{"formula": "Li2AuGa", "sg": "F-43m", "case": "Cd substituting for Li (next to 4 Ga and 4 Li), 1 in 16", "xc": "DFT-PBE", "near-Fermi-level density of states (DOS, window half-width ≈ 0.4 eV) [states/eV per atom]": 0.299}
{"formula": "Ni3In2Sb2", "sg": "C2/m", "case": "(001) surface, 5.1 Å film", "xc": "WC", "remark": "doubtful: it includes the strain energy of another functional's geometry", "surface energy [J m-2]": 1.1}
{"formula": "NaCdSb", "sg": "Pnma", "case": "(010)-oriented surface, slab thickness = 11.8 Å", "xc": "hybrid DFT (HSE06)", "electron affinity [eV]": 3.5}
{"formula": "tungsten mononitride", "sg": "P63mc", "case": "(10-10)-oriented surface, slab thickness = 7.5 Å", "xc": "PET-MAD-S 1.6 (machine-learned potential)", "surface energy [J m-2]": 1.3}
{"formula": "zinc-blende ZnO", "xc": "MACE-MPA-0+D3(BJ) (machine-learned potential)", "volume [Å³/atom]": 12, "experimental value": "ZnO (P63mc): volume 11.90 Å³/atom (293 K, diffraction)"}
{"formula": "MnP-type palladium monogermanide", "case": "(010)-oriented surface, slab thickness = 5.3 Å", "xc": "DFT-PBEsol", "workfunction [eV]": 4.6}
{"formula": "SrCuNiAs2", "sg": "I-4m2", "case": "Ge substituting for As, 1 in 10", "xc": "PBE+rVV10L", "near-Fermi-level density of states (DOS, window half-width ≈ 0.4 eV) [states/eV per atom]": 0.390}
{"formula": "Mg5AgAuZn5", "sg": "Pm", "xc": "DFT-PBEsol", "mixing energy relative to Mg5Ag2Zn5 and Mg5Au2Zn5 in the Pm structure [meV/atom]": -5.418}
{"formula": "Au2Ag", "sg": "P-3m1", "case": "(0001)-oriented surface, slab thickness = 14.1 Å", "xc": "DFT (r2SCAN)", "near-Fermi-level density of states (DOS, window half-width ≈ 0.2 eV) [states/eV per atom]": 0.260}
{"formula": "HfSnO4", "sg": "Cmmm", "xc": "DFT-PBE", "remark": "doubtful: it includes the strain energy of another functional's geometry", "formation energy [eV/atom]": -2.6}
{"formula": "ordered IrSi0.25Ge0.75", "sg": "R3", "case": "Sb atom occupying a Si lattice site (SbSi), substitution level 1/4", "xc": "vdW-DF-cx", "remark": "doubtful: it includes the strain energy of another functional's geometry", "substitution energy [eV]": 1.8}
{"formula": "silver", "sg": "Fm-3m", "case": "substitutional Au impurity (AuAg), substitution level 1/27", "xc": "revPBE", "remark": "doubtful: the k-mesh, or the interpolation on it, may be too coarse", "near-Fermi-level density of states (DOS, window half-width ≈ 0.4 eV) [states/eV per atom]": 0.302}